Computed values

[r2SCAN meta-GGA] Fe6BSi2 in P-62m: lattice parameter a = 6.154 Å, c lattice constant = 2.937 Å, ρ_calc = 6.930 g/cm³, nearest-neighbor distance averaged over all atoms = 2.248 Å
[r2SCAN+D3(BJ)] CdVI4 in C2/m: lattice parameter a = 15.41 Å, b-axis length = 4.165 Å, c lattice constant = 7.272 Å, ρ_calc = 5.404 g/cm³, nearest-neighbor distance averaged over all atoms = 2.883 Å, angle β between the conventional lattice vectors a and c = 117.9 deg
[r2SCAN+rVV10] Ga3B4N4P3 in R3m: lattice parameter a = 2.976 Å, c lattice constant = 61.72 Å, ρ_calc = 4.224 g/cm³, nearest-neighbor distance averaged over all atoms = 1.812 Å, shortest P nearest-neighbour distance = 1.863 Å, longest P–neighbour distance in the first coordination sphere = 1.964 Å
[r2SCAN meta-GGA] Nb2RuCo3 in R-3m, +3% biaxial strain in the (0001) plane: lattice parameter a = 4.911 Å, c lattice constant = 11.74 Å, ρ_calc = 9.418 g/cm³, nearest-neighbor distance averaged over all atoms = 2.555 Å, shortest Nb nearest-neighbour distance = 2.833 Å, longest Nb–neighbour distance in the first coordination sphere = 3.004 Å
[HSE06 hybrid DFT] Sn3GeSi2 in I-4m2: lattice parameter a = 4.273 Å, c lattice constant = 18.13 Å, ρ_calc = 4.865 g/cm³, nearest-neighbor distance averaged over all atoms = 2.611 Å
[r2SCAN+D3(BJ)] ordered SnS1.5Se0.5 in P-1: lattice parameter a = 6.480 Å, b-axis length = 7.398 Å, c lattice constant = 7.399 Å, ρ_calc = 4.731 g/cm³, nearest-neighbor distance averaged over all atoms = 2.591 Å, shortest Se nearest-neighbour distance = 2.683 Å
[DFT (PBEsol)] FeSr2AsO6 in I4/m, spins alternating (110) planes: lattice parameter a = 5.452 Å, c lattice constant = 7.664 Å, ρ_calc = 5.861 g/cm³, nearest-neighbor distance averaged over all atoms = 2.030 Å
[r2SCAN meta-GGA] Ni2In-type FeMnGe, +3% uniaxial strain along [1-100]: lattice parameter a = 4.250 Å, c lattice constant = 5.206 Å, ρ_calc = 7.720 g/cm³, nearest-neighbor distance averaged over all atoms = 2.443 Å, longest Mn–neighbour distance in the first coordination sphere = 2.967 Å, average lateral strain = -2.174 %; vs lab value: unstrained FeMnGe (NiAs type, P63/mmc): a = 4.1 Å
[DFT (PBEsol)] AlB2-type PuB2, +1% uniaxial strain along [0001] (remark: not the ground state): lattice parameter a = 3.104 Å, c lattice constant = 3.980 Å, ρ_calc = 13.28 g/cm³, nearest-neighbor distance averaged over all atoms = 2.087 Å, shortest Pu nearest-neighbour distance = 2.678 Å, longest Pu–neighbour distance in the first coordination sphere = 2.678 Å; vs lab value: unstrained PuB2 (C32 (AlB2 type), P6/mmm): a = 3.186, c = 3.949 Å; unstrained PuB2 (hexagonal, P6/mmm): density 12.81 g/cm³ (theoretical density)
[r2SCAN+D3(BJ)] C5H10N2O6 in P2_1, at 2 GPa: lattice parameter a = 6.179 Å, b-axis length = 6.644 Å, c lattice constant = 8.871 Å, ρ_calc = 1.774 g/cm³, nearest-neighbor distance averaged over all atoms = 1.088 Å, shortest O nearest-neighbour distance = 0.993 Å; vs lab value: C5H10N2O6 (P21): a = 6.641, b = 6.916, c = 9.05 Å (80 K, X-ray diffraction, on the paper's own axes)
[HSE06 hybrid DFT] KAuC2N2 in R-3m (remark: doubtful: two programs disagree under PBEsol): lattice parameter a = 4.331 Å, c lattice constant = 27.52 Å, average nearest-neighbor distance at the 2-coordinate Au site = 1.976 Å
[r2SCAN meta-GGA] rock-salt InAs in Fm-3m, at 4 GPa: lattice parameter a = 5.594 Å, ρ_calc = 7.200 g/cm³, nearest-neighbor distance averaged over all atoms = 2.797 Å, shortest As nearest-neighbour distance = 2.797 Å, longest As–neighbour distance in the first coordination sphere = 2.797 Å, relative change in volume ΔV/V0 = -4.808 %; vs lab value: InAs (F-43m) at ambient pressure: density 5.67 g/cm³
[r2SCAN meta-GGA] ordered Sn0.25Si0.75 in P3m1: lattice parameter a = 4.024 Å, c lattice constant = 20.06 Å, ρ_calc = 3.594 g/cm³, nearest-neighbor distance averaged over all atoms = 2.420 Å
[HSE06+D3] Sb4As2TeS3 in Cm, +1.6% uniaxial strain along [010]: lattice parameter a = 10.97 Å, b-axis length = 4.061 Å, c lattice constant = 12.65 Å, ρ_calc = 5.541 g/cm³, nearest-neighbor distance averaged over all atoms = 2.501 Å, shortest Sb nearest-neighbour distance = 2.414 Å
[r2SCAN meta-GGA] Fe6MnGe6 in P6/mmm: lattice parameter a = 5.011 Å, c lattice constant = 8.105 Å, ρ_calc = 7.780 g/cm³, nearest-neighbor distance averaged over all atoms = 2.522 Å
[r2SCAN meta-GGA] W3Ta5 in P4/mmm: lattice parameter a = 3.248 Å, c lattice constant = 13.03 Å, ρ_calc = 17.59 g/cm³, nearest-neighbor distance averaged over all atoms = 2.783 Å
[r2SCAN+rVV10] WSbBi in I4/mmm, +1.6% uniaxial strain along [001]: lattice parameter a = 3.236 Å, c lattice constant = 29.79 Å, ρ_calc = 10.96 g/cm³, nearest-neighbor distance averaged over all atoms = 2.880 Å, shortest Sb nearest-neighbour distance = 2.944 Å, longest Sb–neighbour distance in the first coordination sphere = 3.236 Å
[DFT (PBEsol)] Zn4CdMgTe6 in P3m1: lattice parameter a = 4.364 Å, c lattice constant = 21.71 Å, ρ_calc = 5.398 g/cm³, nearest-neighbor distance averaged over all atoms = 2.657 Å
[r2SCAN meta-GGA] Pb2Mg2KRb3 in Pm: lattice parameter a = 7.243 Å, b-axis length = 6.693 Å, c lattice constant = 7.350 Å, ρ_calc = 3.646 g/cm³, nearest-neighbor distance averaged over all atoms = 3.368 Å, angle β between the conventional lattice vectors a and c = 104.2 deg
[r2SCAN+D3(BJ)] NbWMoS6 in P3m1, +3% uniaxial strain along [11-20]: lattice parameter a = 3.227 Å, c lattice constant = 18.16 Å, ρ_calc = 5.625 g/cm³, nearest-neighbor distance averaged over all atoms = 2.416 Å, shortest S nearest-neighbour distance = 2.401 Å, longest S–neighbour distance in the first coordination sphere = 2.461 Å
[DFT (PBEsol)] Ni3Pt2Mo3Mn2 in P4/mmm, -2% biaxial strain in the (110) plane: lattice parameter a = 2.682 Å, c lattice constant = 18.07 Å, ρ_calc = 12.33 g/cm³, nearest-neighbor distance averaged over all atoms = 2.537 Å, shortest Mo nearest-neighbour distance = 2.560 Å, longest Mo–neighbour distance in the first coordination sphere = 2.780 Å
[HSE06 hybrid DFT] BiMgRbCl6 in P312, at 4.5 GPa: lattice parameter a = 6.730 Å, c lattice constant = 6.152 Å, ρ_calc = 3.657 g/cm³, nearest-neighbor distance averaged over all atoms = 2.546 Å, shortest Mg nearest-neighbour distance = 2.458 Å, longest Mg–neighbour distance in the first coordination sphere = 2.458 Å
[DFT (PBEsol)] GaNiPdMn in I-4m2, +1% biaxial strain in the (001) plane: lattice parameter a = 3.853 Å, c lattice constant = 6.992 Å, ρ_calc = 9.270 g/cm³, nearest-neighbor distance averaged over all atoms = 2.601 Å, shortest Ga nearest-neighbour distance = 2.601 Å, longest Ga–neighbour distance in the first coordination sphere = 2.725 Å
[HSE06 hybrid DFT] Sr2FeCuO4 in C2/m, at 1.5 GPa: lattice parameter a = 15.42 Å, b-axis length = 3.586 Å, c lattice constant = 8.612 Å, ρ_calc = 5.003 g/cm³, nearest-neighbor distance averaged over all atoms = 1.967 Å, shortest O nearest-neighbour distance = 1.788 Å